DFT results

ZrTi$_2$Nb$_2$N$_5$(110) (space group I4mm, tetragonal), 6.5 Å film / r2SCAN+D3(BJ) / vacuum work function: 2.7 eV
HgZn$_4$Te$_5$(11$\bar{2}$0) (space group R3m, rhombohedral), 6.5 Å film / GGA-PBEsol / E$_{vac}$ − E$_{CBM}$: 3.7 eV
Cu3AsS4 (space group P-43m), W substituting for Cu, 1 in 12 / r2SCAN meta-GGA / substitution energy: 0.2 eV
Cd$_4$ZnS$_3$Se$_2$(010) (space group Cm, monoclinic), 8.2 Å film / BEEF-vdW / calculated band-gap energy: 1.7 eV
AuAg$_5$Zn$_6$ (space group Cmmm, orthorhombic), substitutional gallium on the zinc site (GaZn) (next to 6 Ag and 2 Au), 1 in 18 / HSE06 hybrid DFT / substitution energy: 0.2 eV
Ta14WMo (space group P4/mmm), neutral Ta vacancy (site 4 of 5), 32-atom cell / DFT-LDA / electronic density of states near the Fermi level (within about 0.4 eV): 1.148 states/eV per atom
LaMoO$_4$F (lanthanum fluoride molybdate) (space group C2/m, monoclinic) / HSE06 hybrid DFT / calculated largest eigenvalue gap in the neighborhood of the Fermi level: 5.258 eV / calculated energy separation between the highest filled and lowest empty states: 5.258 eV
TaNiSi (space group Pnma) / HISS / calculated band-gap energy: 0.0 eV
NbMnCoGa(110) (space group F$\bar{4}$3m, cubic), 6.2 Å film / HSE06 hybrid DFT / net spin moment: 1.1 μB/atom
Mg$_2$Ga$_2$Al$_3$(100) (space group C2/m, monoclinic), 14.2 Å film / DFT-LDA / electronic density of states near the Fermi level (within about 0.2 eV): 0.370 states/eV per atom
BaTeS$_3$(001) (space group Pnma, orthorhombic), 11.0 Å film / HISS / E$_{vac}$ − E$_{CBM}$: 2.5 eV
CuSiO$_3$ (copper metasilicate) (space group Pmma, orthorhombic), substitutional tin on the silicon site (SnSi), 12.5% Sn / HSE06 hybrid DFT (remark: not the ground state) / calculated largest eigenvalue gap in the neighborhood of the Fermi level: 3.473 eV / calculated energy separation between the highest filled and lowest empty states: 3.473 eV / net spin magnetization integrated over the cell: 8 μ_B / maximum spin magnetic moment on a single atom: 0.752 μ_B; vs measured: undoped CuSiO3 (dehydrated dioptase, R-3): band gap = 3.52 eV (powder, 300 K, UV-VIS reflectance)
La$_2$LuScO$_6$(11$\bar{2}$0) (space group P$\bar{6}$m2, hexagonal), 5.6 Å film / r2SCAN+D3(BJ)-ATM / specific surface energy: 1.2 J/m2
La$_2$Ni$_4$GeSb$_3$ (space group P$\bar{4}$m2, tetragonal), substitutional bismuth on the antimony site (BiSb) (4-fold site), 1 in 12 / r2SCAN meta-GGA / unit-cell edge length a: 4.412 Å / unit-cell edge length c: 10.03 Å / mean dopant–neighbour distance over the 4 closest atoms: 2.559 Å / lattice volume change on a per-atom basis: 0.608 %
Ba2CuGeSi2 (space group Fmmm), neutral Ba vacancy (next to 2 Cu, 2 Ge and 8 Si), 24-atom cell, from the pure elements / HSE06 hybrid DFT (remark: doubtful: it includes the strain energy of another functional's geometry) / formation energy E$_f$: 3.5 eV
BaSrTl$_2$I$_6$ (space group R3, rhombohedral) / r2SCAN+rVV10 (remark: doubtful: it includes the strain energy of another functional's geometry) / E$_{form}$: -1.7 eV atom⁻¹